Simulation summary

| Compound | Space group | Case | Method | Remark | Result | experiment |
|---|---|---|---|---|---|---|
| Ti3Ir2NiAl3 | P-62m | - | DFT-r2SCAN | - | lowest ω_opt(Γ) (< 0 if imaginary) 101.3 cm^-1 | - |
| ordered PbSe0.5Te0.5 | R-3m | -1.5% isotropic strain within the (0001) plane | GFN1-xTB (tight binding) | without LO-TO splitting | highest phonon wavenumber at q = 0 (without LO–TO splitting) 190 cm^-1 | - |
| MgTa2O6 | P42/mnm | +3% isotropic strain within the (001) plane | DFT-r2SCAN | - | volume 11.9 Å^3/atom | unstrained MgTa2O6 (P42/mnm): volume = 11.38 Å³/atom (diffraction) |
| SrLa2S2H4 | I4/mmm | - | r2SCAN+D3(BJ)-ATM | - | volume 17.4 Å^3/atom | - |